DFT (PBE) gives Al3Ni [Pm-3m] a theoretical density of 4.071 g cm⁻³, an average nearest-neighbor distance of 2.721 angstrom, a lattice parameter a of 3.847 angstrom and a mean distance d_avg of the 12 nearest atoms from the Ni site of 2.721 angstrom. When Al3Ni (ε, Pnma) is measured, the density is 3.95 g/cm³. DFT (PBEsol) gives AlGaN2 [P4/mmm] (on the lattice of ScGaN2) an average nearest-neighbor distance of 2.179 angstrom and a mean distance d_avg of the 6 nearest atoms from the Al site of 2.185 angstrom. GFN1-xTB (tight binding) predicts that Ge3Si7 [Imm2] (remark: doubtful: the gap is so narrow that the bands may be inverted) has an electron band mass of 0.25 m_0. r2SCAN meta-GGA gives TlSbS2 [R-3m] (remark: without LO-TO splitting) an ω_max(Γ) of 244 cm⁻¹. r2SCAN meta-GGA gives Mg2InGa3O8 [R-3m] ((0001) in-plane biaxial strain of +1.6%, no out-of-plane cell relaxation) an electron band mass of 0.29 m_0. MACE-MPA-0 (machine-learned potential) predicts that TiCoCu2 [P4mm] (biaxially strained by +1% in the (001) plane) has a volume of 12.8 Å^3/atom. r2SCAN+D3(BJ) gives Al2CS [R3m] an electron band mass of 0.33 m_0. r2SCAN meta-GGA predicts that TaWMo2P4 [Pmm2] (biaxially strained by +1.6% in the (001) plane) has a volume of 15.1 Å^3/atom. DFT (PBEsol) predicts that MgCd2SeTe2 [P3m1] (uniaxially strained by -0.8% along [1-100]) (remark: doubtful) has a one-third of the trace of the high-frequency dielectric tensor of 7.518 and an orientationally averaged refractive index in the long-wavelength limit of 2.742. PET-OMat-S (machine-learned potential) predicts that calcio-olivine (Ca2SiO4) (biaxially strained by -2% in the (100) plane) has a volume of 13.9 Å^3/atom. Measurements on unstrained Ca2SiO4 (Pnma) find a volume of 13.81 Å³/atom (diffraction). PET-OMat-S (machine-learned potential) predicts that YScN2 [R-3m] has a volume of 13.1 Å^3/atom. PET-OMat-S+D3(BJ) (machine-learned potential) gives Sn3Ge3Si6N16 [P1] (-1.5% biaxial strain in the (010) plane) an E(ε) − E(0) of 5.906 meV per atom and an average of the two in-plane principal stresses (tension taken as positive) of -5.188 GPa. DFT (PBE) predicts that NbMoAl6 [P-6m2] (at 2.5 GPa) has a DOS near EF (about ±0.2 eV) of 0.634 states/eV per atom. DFT (PBE) gives InGa3N4 [Pm] (uniaxially strained by +1% along [010]) a minimum optical phonon frequency ω_min at the Γ point (imaginary modes negative) of 104.2 cm⁻¹. r2SCAN meta-GGA predicts that Ru3IrO8 [Cmmm] (biaxially strained by +2% in the (010) plane) (remark: doubtful) has a maximum distance from O to its first-shell neighbors of 2.028 angstrom. PET-OMat-S (machine-learned potential) predicts that HfWAl [P-6m2] (remark: doubtful: the cell is unstable against strain in DFT) has a c11 of 250.6 GPa, a c12 of 141.2 GPa, a c13 of 69.93 GPa, a c33 of 328.1 GPa and a c44 of -18.64 GPa. DFT-LDA predicts that a sheet of NiSBr has a work function φ of 5.52 eV. DFT (PBEsol) gives BaPdCdGa2 [P4/nmm] an enthalpy of formation of -0.53 eV per atom. vdW-DF2 predicts that Ba2TiMoO6 [I4/mmm] (cell parameters taken from Sr2TiMoO6) has a DOS near EF (about ±0.2 eV) of 0.379 states/eV per atom. MACE-MPA-0 (machine-learned potential) predicts that Ag2Pd7Sn3 [P3m1] (remark: without LO-TO splitting) has an ω_max(Γ) of 161 cm⁻¹. DFT (PBEsol) predicts that Li2CaTa2O7 [I4/mmm] (on the lattice of Li2SrTa2O7) has an electron band mass of 0.42 m_0. PBE+D3 predicts that demicheleite-(Br) (BiSBr) [Pnma] (-1.5% biaxial strain in the (100) plane) (remark: doubtful) has an electron band mass of 0.37 m_0. PET-OMat-S (machine-learned potential) gives CoAl7 [P-6m2] a GH of 10.82 GPa, a Young's modulus E in the Hill approximation of 31.11 GPa, a c11 of 132.1 GPa, a c12 of 73.02 GPa, a c13 of 57.93 GPa and a c33 of 114.4 GPa. PBE+D3(BJ) predicts that Al4SeS3 [P-3m1] (P-3m1 order with 17% unlike pairs) has an enthalpy of formation of -0.85 eV per atom. r2SCAN meta-GGA predicts that Sc4AlInN6 [Pm] has a volume of 11.1 Å^3/atom. WC gives Cu3Ni [I4/mmm] (+2% uniaxial strain along [100]) a Fermi velocity averaged over the Fermi surface of 5.544 10⁵ m/s. DFT (PBE) gives InGa2Al5N8 [P-42m] (-1.5% biaxial strain in the (001) plane) a volume of 11.3 Å^3/atom. DFT (PBEsol) predicts that YInGaSb3 [C2/m] has a DOS near EF (about ±0.4 eV) of 0.506 states/eV per atom. PBEsol+D3(BJ) gives CdHgZn2S4 [P3m1] ((0001) in-plane biaxial strain of +3%, no out-of-plane cell relaxation) a hole effective mass (harmonic mean over directions) of 0.406 m_0, an E(ε) − E(0) of 17.26 meV per atom and an average of the two in-plane principal stresses (tension taken as positive) of 3.939 GPa. PBE+D3+SOC predicts that Sn3SiGe4 [P3m1] has a computed electronic band gap of 0.00 eV. PET-MAD-S 1.6 (machine-learned potential) predicts that Zr3GeSi2N8 [Pm] has an enthalpy of formation of -1.13 eV per atom. PBE+U predicts that K3CrF7 [P4/mbm] has a volume of 16.7 Å^3/atom.